Calculated properties

Ba₂SmInSe₅ (Cmc2₁, orthorhombic), based on the r²SCAN-rVV10 crystal structure by DD-r2SCANH (remark: 4f levels left out) => calculated band gap 2.39 eV
zinc-blende ZnSe (F4̄3m, cubic), with r2SCAN cell and atomic positions by an optimally tuned hybrid with spin-orbit coupling => calculated band gap 2.83 eV [lab value: band gap 2.71 eV (direct)]
K₂PdSe₁₀ (Pbam, orthorhombic) by DFT-PBE => mean atomic volume 31.9 Å³/atom
orthorhombic I by DFT-r2SCAN => longitudinal wave velocity v_l 1.91 km s⁻¹, transverse sound velocity 1.14 km s⁻¹, Debye temperature 92.8 K [lab value: Debye temperature 106 K (calorimetric, heat capacity Debye fit)]
rock-salt EuS (Fm-3m) by rev-vdW-DF2 => net spin moment 3.47 μB/atom [lab value: saturation moment per atom 3.48 μB (NaCl type)]
CuFeS2 (I-42d) by BLYP => formation enthalpy -0.46 eV per atom [lab value: formation enthalpy -186 kJ/mol (chalcopyrite, 298 K)]
PbBiO₂Cl (Cmcm, orthorhombic), with r2SCAN cell and atomic positions by r2SCANh => calculated direct gap E_g^dir 3.18 eV [lab value: optical gap 2.45 eV (at an unstated temperature, by diffuse reflectance, on a powder)]
δ-Y₂S₃ by DFT-r2SCAN => mean atomic volume 23.9 Å³/atom [lab value: volume 23.57 Å³/atom (293 K, diffraction)]
rock-salt NaI by HSEsol => c33 36.0 GPa, c44 7.4 GPa, c66 7.4 GPa [lab value: C44 7.34 GPa (rocksalt)]
cubic perovskite SrGeO₃ by r2SCAN+D4 => a 3.795 Å
tetragonal FeSe by BLYP (remark: it relaxed far from the starting structure) => calculated band gap 0.00 eV
Co₂Al₅ (P6₃/mmc, hexagonal) by r2SCAN0 => mean atomic volume 13.3 Å³/atom [lab value: volume 13.67 Å³/atom (diffraction)]
Cs₂Hg₃I₈ (Cm, monoclinic) by PBE+D3 => formation enthalpy -0.69 eV per atom
Ni (Fm3̄m, cubic) by BEEF-vdW => mean atomic volume 11.2 Å³/atom [lab value: volume 10.94 Å³/atom (diffraction)]
Ba2HgS5 (Pnma) by DFT-PBEsol => a 12.062 Å, lattice parameter b 8.554 Å, lattice parameter c 8.289 Å [lab value: a = 12.19, b = 8.677, c = 8.371 Å (293 K, diffraction, on the paper's own axes)]
CeN (Fm3̄m, cubic) by RPBE => spin magnetic moment of Ce 0.37 μB
tetragonal gamma-LiAlO₂ by PBE+D3 => mean atomic volume 10.4 Å³/atom [lab value: volume 10.43 Å³/atom (345 K, diffraction)]
Pd(IO₃)₂ (Pbca, orthorhombic) by r2SCANh => formation enthalpy -0.28 eV per atom
Pd2MnSn (Fm-3m) by revPBE+D3 => spin magnetic moment of Mn 3.89 μB [lab value: ordered moment 4.2 μB (for Mn)]
thiospinel ZnCr₂S₄ by DFT-HSE06 => a 10.018 Å [lab value: a = 9.983 Å (cubic spinel, powder, 300 K, X-ray diffraction)]
RbH₂PO₄ (I4̄2d, tetragonal) by DFT-HSE06 => calculated band gap 7.19 eV
alpha-BeH₂ by RPBE, Reuss's bound, as under hydrostatic pressure => bulk elastic modulus 16 GPa
BeBr2 (Ibam) by DFT-HSE06 => formation enthalpy -1.17 eV per atom [lab value: formation enthalpy -355.6 kJ/mol, or -1.229 eV/atom (298 K)]
Th7Rh3 (P63mc) by revPBE => net spin moment 0.00 μB/atom